DFT results

[HSE06] YPd2Al3 [P6/mmm]: density of states within about 0.4 eV of the Fermi level = 0.332 states/eV per atom
[rSCAN] Ti3NbCo8Al4 [Pm-3m]: density of states within about 0.4 eV of the Fermi level = 0.345 states/eV per atom, spin polarisation near the Fermi level = 92.01 %, largest spin moment on one atom = 0.892 μB
[PBEsol] Ti4WCo3 [P4/mmm]: density of states within about 0.4 eV of the Fermi level = 1.011 states/eV per atom
[PBEsol] Cd3In [P4/mmm], Zn substituting for In, under +0.8% of biaxial strain in the (001) plane, 12.5% Zn (remark: doubtful): density of states within about 0.4 eV of the Fermi level = 0.352 states/eV per atom
[HSE03] NbRh [P4/mmm]: density of states within about 0.4 eV of the Fermi level = 0.759 states/eV per atom
[PBEsol] Ba2CaReO6 [Fm-3m], Rb_Ba, 1 in 8: density of states within about 0.4 eV of the Fermi level = 0.387 states/eV per atom
[mBEEF] La3Pt4Ga4 [Immm]: density of states within about 0.4 eV of the Fermi level = 0.644 states/eV per atom
[HSE06] MgCuSb [Pnma], Mn_Cu, 1 in 8: density of states within about 0.4 eV of the Fermi level = 0.139 states/eV per atom, spin polarisation near the Fermi level = -39.18 %, net spin moment of the cell = 4.433 μB, largest spin moment on one atom = 4.248 μB
[r2SCAN] Sc4Ru7Ge6 [Im-3m], Bi substituting for Ge, 1 in 12: density of states within about 0.4 eV of the Fermi level = 0.706 states/eV per atom
[AM05] HfTiGe [P4/nmm]: density of states within about 0.4 eV of the Fermi level = 0.778 states/eV per atom
[N12] Y2ScZn [P4mm], V_Sc^0, 32-atom cell: density of states within about 0.4 eV of the Fermi level = 1.325 states/eV per atom
[PBEsol] ZrTi3Ge3Si5 [P2], As_Ge (next to 2 Ge, 3 Si, 3 Ti and 2 Zr), 1 in 9: density of states within about 0.4 eV of the Fermi level = 0.350 states/eV per atom
[r2SCAN+rVV10] RuNiCu8Al2 [P3m1]: density of states within about 0.4 eV of the Fermi level = 0.508 states/eV per atom
[WC] Y10CdAg [I4/mmm]: density of states within about 0.4 eV of the Fermi level = 1.518 states/eV per atom
[MVS] Ni3Al8 [C2/m], V_Al^0 (site 4 of 4), 33-atom cell: density of states within about 0.4 eV of the Fermi level = 0.439 states/eV per atom
[optB88-vdW] WMoCr [P3m1], V_W^0 (14-fold site), 36-atom cell: density of states within about 0.4 eV of the Fermi level = 0.739 states/eV per atom
[r2SCAN] SrHg2In2 [I4/mmm], Cd_In, 1 in 10: density of states within about 0.4 eV of the Fermi level = 0.378 states/eV per atom
[MS-PBEl] LaCu2Bi2S2O4 [I4/mmm]: density of states within about 0.4 eV of the Fermi level = 0.363 states/eV per atom
[PBEsol] ScNi5 [Cmmm]: density of states within about 0.4 eV of the Fermi level = 1.174 states/eV per atom, spin polarisation near the Fermi level = -19.86 %, largest spin moment on one atom = 0.298 μB
[r2SCAN+SOC] TaWSe3Te [P3m1], Nb_Ta (next to 3 Se and 3 Te), 1 in 8 (remark: doubtful: the cells may differ in a second way, such as a distortion that only some of them made, so their differences needn't come from the stated change): density of states within about 0.4 eV of the Fermi level = 0.350 states/eV per atom
[r2SCAN] TaW3SSe7 [Cm], Te_Se (site 4 of 7), 14.3% Te: density of states within about 0.4 eV of the Fermi level = 0.280 states/eV per atom
[OFR2] MoP (molybdenum phosphide) [P3m1]: density of states within about 0.4 eV of the Fermi level = 0.416 states/eV per atom
[r2SCAN] MnO2 (manganese dioxide) [Pnnm]: density of states within about 0.4 eV of the Fermi level = 0.051 states/eV per atom, largest spin moment on one atom = 2.677 μB [experiment: MnO2 (P42/mnm): ordered moment = 2.34 μB (for Mn)]
[r2SCAN-L] NbRuFePt [Pmmm]: density of states within about 0.4 eV of the Fermi level = 0.736 states/eV per atom, spin polarisation near the Fermi level = -26.97 %, largest spin moment on one atom = 2.574 μB
[HSE06] Mg2Rh3Ge2 [R-3m]: density of states within about 0.4 eV of the Fermi level = 0.343 states/eV per atom
[GFN1-xTB (tight binding)] Ge7Si6C3 [R3m], As substituting for Ge (site 1 of 7), 4.76% As (remark: doubtful: it relaxed to a cell whose proportions differ from the given one's by over 8%): density of states within about 0.4 eV of the Fermi level = 0.174 states/eV per atom
[LDA] Hf3Zr2C2N3 [C2/m], Bi_Hf (next to 3 C and 3 N), 1 in 9: density of states within about 0.4 eV of the Fermi level = 0.233 states/eV per atom
[LDA] Y3Au2Al3 [P-62m]: density of states within about 0.4 eV of the Fermi level = 0.639 states/eV per atom
[r2SCAN+D3(BJ)-ATM] SrMg6Zn4 [P-6m2]: density of states within about 0.4 eV of the Fermi level = 0.348 states/eV per atom
[r2SCAN+SOC] TaPtSi [P2_1/m]: density of states within about 0.4 eV of the Fermi level = 0.304 states/eV per atom
[r2SCAN+rVV10+SOC] La3Pt2NiZn3 [P-62m]: density of states within about 0.4 eV of the Fermi level = 0.629 states/eV per atom
[optPBE-vdW] Ba2Sr3Ca4 [C2/m]: density of states within about 0.4 eV of the Fermi level = 1.472 states/eV per atom